Computed values

Task: estimate the PBE+U result for EuIr2B2 [Fddd, orthorhombic].
Answer: V/N 15.4 Å3/atom
Experimentally, EuIr2B2 (Fddd) has a volume of 14.99 Å³/atom (diffraction).